r²SCAN predicts that NaInH4 (I41/a) has a volume of 13.3 Å³ per atom.
r²SCAN gives LiSrCu2P2 (P-3m1) a volume of 16.5 Å³ per atom.
r2SCAN+rVV10 gives Zr2Bi (#139) a volume of 23.6 Å³ per atom.
r²SCAN predicts that YGaGeO5 (#55) has a volume of 11.0 Å³ per atom.
r2SCAN+U gives GaCrF6 (#148) a volume of 11.6 Å³ per atom.
r²SCAN predicts that CsNbWO6 (#9) has a volume of 15.8 Å³ per atom.
GGA-PBEsol gives Mg2Pd2Sn (#166) a volume of 17.1 Å³ per atom.
r²SCAN gives LaY (#166) a volume of 35.3 Å³ per atom.
r²SCAN predicts that YNi5H (#156) has a volume of 12.0 Å³ per atom.
r2SCAN+U predicts that Ac2CoAlO6 (#225) has a volume of 11.5 Å³ per atom.
r2SCAN+rVV10 gives BaPtCd (#216) a volume of 29.8 Å³ per atom.
r²SCAN gives LiTcN2 (#194) a volume of 9.0 Å³ per atom.
GGA-PBE predicts that PdAlSi (#216) has a volume of 16.5 Å³ per atom.
r²SCAN gives Mg2InB3 (#187) a volume of 12.9 Å³ per atom.
r2SCAN+rVV10 gives PbI2 (#227) a volume of 43.0 Å³ per atom. Measurements on PbI2 (R-3m) find a volume of 41.84 Å³/atom (diffraction).
r²SCAN predicts that Al(CN2)F (#47) has a volume of 11.0 Å³ per atom.
r²SCAN gives Rb2Zn(N3)4 (#29) a volume of 16.6 Å³ per atom.
r2SCAN+rVV10 gives NaPb6Sn (#123) a volume of 29.2 Å³ per atom.
r2SCAN+rVV10 gives Li5Ca4MgAs5 (R3m) a volume of 20.2 Å³ per atom.
GGA-PBEsol gives Mg3GaN (Pm-3m) a volume of 15.5 Å³ per atom.
r2SCAN+rVV10 predicts that ZnIn2S4 (#160) has a volume of 22.7 Å³ per atom. Measurements on it find a volume of 22.90 Å³/atom (diffraction).
GGA-PBE gives Th2Pt2Te (#139) a volume of 26.3 Å³ per atom.
r2SCAN+rVV10 gives TlZnMoO4(OH) (P21/c) a volume of 15.4 Å³ per atom.
r2SCAN+rVV10 gives K6BaP8O20 (#2) a volume of 17.2 Å³ per atom.